Computed values

| crystal | space group | case | experiment | functional | remark | highest-frequency Γ mode without LO–TO splitting [cm^-1] |
|---|---|---|---|---|---|---|
| Pt2PdSi | Fmmm | - | - | DFT-PBEsol | without LO-TO splitting | 372 |
| LiFe2IO6 | R3 | - | - | CAM-B3LYP | without LO-TO splitting | 746 |
| Ga5P4Sb | I-4m2 | - | - | DFT-r2SCAN | without LO-TO splitting | 374 |
| K2SrZn2S4 | C2/m | - | - | DFT-r2SCAN | without LO-TO splitting | 327 |
| epsilon-Ag3Sn | Pmmn | -1.5% uniaxial strain along [010] | - | DFT-PBEsol | without LO-TO splitting | 162 |
| K2TlVSe4 | I-42m | at a pressure of 0.5 GPa | - | DFT-PBEsol | without LO-TO splitting | 374 |
| Hg4CdSe2Te3 | Imm2 | (010) biaxial strain, ε = +1% | - | DFT-PBEsol | without LO-TO splitting | 166 |
| Mg2RuAl | P6_3/mmc | - | - | DFT-PBEsol | without LO-TO splitting | 350 |
| sodium azide | I4/mcm | - | - | PET-MAD-S 1.6 (machine-learned potential) | without LO-TO splitting | 2121 |
| Ti7AlN2 | Fm-3m | - | - | DFT-PBEsol | without LO-TO splitting | 642 |
| chromium disilicide | Fddd | (001) biaxial strain, ε = +3% | CrSi2 (P6222): highest zone-centre phonon 456 cm⁻¹ (the highest Raman-active mode, at 295 K, by Raman spectroscopy, on a single crystal) | AM05 | without LO-TO splitting | 522 |
| Al4AsSb3 | Amm2 | at a pressure of 2 GPa | - | DFT-r2SCAN | without LO-TO splitting | 366 |